{"compound": "LiSb3O4I2", "space_group": "Amm2", "method": "PBEsol+D3", "volume [Å3/atom]": 19}
{"compound": "Pt3ZnGa2", "space_group": "P4/mmm", "method": "MACE-MPA-0 (machine-learned potential)", "remark": "without LO-TO splitting", "highest optical phonon frequency at Γ [cm^-1]": 181}
{"compound": "PbSn3S4", "space_group": "Cmmm", "method": "PET-OMat-S (machine-learned potential)", "volume [Å3/atom]": 26}
{"compound": "MgSc2GeO6", "space_group": "R3", "method": "GW (G0W0 from HSE06)", "theoretical band gap [eV]": 7.3}
{"compound": "RbAuO2", "space_group": "Cmcm", "method": "r2SCAN+D3(BJ)", "ΔE_f [eV atom⁻¹]": -0.9}
{"compound": "KLiPdCl6", "space_group": "P312", "system": "under biaxial strain of -2.4% in the (11-20) plane", "method": "hybrid DFT (HSE06)", "theoretical minimum direct energy gap [eV]": 2.725}
{"compound": "beta-oxalic acid (C2H2O4)", "system": "under 2 GPa pressure", "method": "HSE06+D3(BJ)", "volume [Å3/atom]": 9, "measured": "C2H2O4 (P21/c) at ambient pressure: volume 9.65 Å³/atom (192 K, diffraction)"}
{"compound": "NbIrGa", "space_group": "P-62m", "method": "MS2", "density of electronic states g(E) within roughly 0.2 eV on either side of the Fermi level [states/eV per atom]": 0.365}